DFT results

IrLiSe₂ (space group R-3m), +3% biaxial strain parallel to (11-20), zero out-of-plane strain / DFT-r2SCAN (remark: without LO-TO splitting) / top zone-centre optical mode 204 cm^-1
Al₅IrTi (space group P4/mmm) / PET-OMat-S (machine-learned potential) (remark: without LO-TO splitting) / top zone-centre optical mode 362 cm^-1
CdRhHf₄ (space group P4/mmm), at the lattice parameters of Hf₄RhIn / DFT-r2SCAN / product of resistivity and electron mean free path along the c direction 33.52 10⁻¹⁶ Ω m²
ScYO₂S (space group P4mm) / DFT-PBEsol / reciprocal of the direction-averaged inverse hole effective mass 0.875 m_e / GH 36.02 GPa / isotropic Young's modulus in the Voigt–Reuss–Hill (VRH) scheme 97.08 GPa / elastic stiffness constant C11 199.6 GPa / elastic stiffness constant C12 64.75 GPa
IrNaSe₂ (space group R3m) / M11 / calculated band gap 5.98 eV
Ti2MoGe2Si4 (space group C222) / MACE-MPA-0 (machine-learned potential) / bulk modulus K 171 GPa
VTiGe (space group P-62m) / DFT-PBEsol / DOS within ~0.2 eV of EF 0.842 states/eV per atom / GH 65.90 GPa / isotropic Young's modulus in the Voigt–Reuss–Hill (VRH) scheme 173.7 GPa / elastic stiffness constant C11 243.5 GPa / elastic stiffness constant C12 130.4 GPa / elastic stiffness constant C13 116.6 GPa
ZrS (space group P4/nmm) / HSE12s (remark: doubtful) / average Fermi velocity 4.961 10⁵ m/s
Al₄Nb₂La (space group I4/mmm) / MACE-MPA-0 (machine-learned potential) / bulk modulus K 105 GPa
ZrAuCsF₆ (space group C2), at the lattice parameters of CsInZrF₆ / DFT-HSE06 / calculated lowest direct bandgap 3.651 eV
ordered Na₀.₅Li₀.₅Cl (space group Amm2) / HISS / calculated band gap 7.10 eV
Cd₂ZnSe₃ (space group P3m1), -1% uniaxial strain parallel to [0001] / r²SCAN+D3(BJ) / calculated lowest direct bandgap 1.119 eV [expt.: unstrained Cd2ZnSe3 (alloy, P63mc): band gap = 1.99 eV (295 K, photoluminescence)]
GaAl3P2Sb2 (space group Cm) / DFT-HSE06 / calculated band gap 1.23 eV
Ga₂ScSr (space group Amm2) / SCAN+rVV10 / calculated band gap 0.00 eV
WPd6Zn (space group P4/mmm) / DFT-HSE06 / calculated band gap 0.00 eV
ZnTiZr₂ (space group P4₂/mmc) / DFT-PBEsol / elastic stiffness constant C33 212.6 GPa / elastic stiffness constant C44 50.08 GPa / VRH Poisson's ratio 0.272 / longitudinal acoustic velocity (polycrystalline average) 5.295 km s⁻¹ / polycrystalline transverse sound velocity 2.963 km s⁻¹ / θD from the mean sound velocity 371.2 K
Co₇Ti (space group Fm-3m), at the lattice parameters of TiRh₇ / r²SCAN+rVV10 (remark: doubtful) / DOS within ~0.2 eV of EF 0.537 states/eV per atom / spin polarization near the Fermi level -22.87 % / largest local spin magnetic moment μ_spin 2.014 μ_B
InYNa₂O₄ (space group P2/m), at the lattice parameters of Na₂YBiO₄ / DFT-HSE06 / calculated lowest direct bandgap 3.591 eV
HfS (space group P63/mmc) / DFT-r2SCAN / DOS within ~0.2 eV of EF 0.281 states/eV per atom / average Fermi velocity 5.261 10⁵ m/s / isotropically averaged Drude plasma energy 3.888 eV / Drude ħω_p (ab-plane component) 3.869 eV / free-carrier plasma energy in the c direction 3.927 eV / ρ0λ averaged over transport directions 20.95 10⁻¹⁶ Ω m²
BeLiP (space group P6₃/mmc) / DFT-r2SCAN / atomic volume 14.0 Å3/atom [expt.: BeLiP (P4/nmm): volume = 13.15 Å³/atom (diffraction)]
ordered Ta₀.₈Nb₀.₂W (space group P4/mmm) / AM05 (remark: doubtful: it includes the strain energy of another functional's geometry) / E_form -0.09 eV/atom
AlZnNO (space group Pmc2₁) / DFT-r2SCAN / static k value 9.0
CuPdV₃ (space group I4mm) / DFT-r2SCAN / room-temperature resistivity 39.3 μΩ·cm
TaCo₂Si₂ (space group I4/mmm) / DFT-r2SCAN / E_form -0.43 eV/atom
Ta₂Hf (space group P6/mmm) / DFT-HSE06 / atomic volume 20.0 Å3/atom
AuAgNi₈ (space group P2/m) / PBEsol+SOC / net magnetization 0.48 μB/atom
TaSn (space group P213) / DFT (LDA) / calculated band gap 0.00 eV
monoclinic CaGe₂O₅, -3% uniaxial strain parallel to [010] / rigid-ion Morse (force field) / energy difference ΔE with respect to the unstrained lattice 7.447 meV atom⁻¹ / uniaxial stress (+ tensile, − compressive) -6.495 GPa
Ca₂SrAs₂ (space group P-3m1) / DFT-PBEsol / atomic volume 29.7 Å3/atom
Ca2SnPtO6 (space group C2/m) / PET-OMAD-S (machine-learned potential) / atomic volume 11.7 Å3/atom
LiZnSeCl (space group R3m) / DFT-HSE06 / calculated lowest direct bandgap 3.270 eV
Pd₃Zr (space group I4/mmm) / AM05 / E_form -0.79 eV/atom [expt.: Pd3Zr (P63/mmc): formation enthalpy = -337.6 kJ/mol (powder, direct synthesis calorimetry)]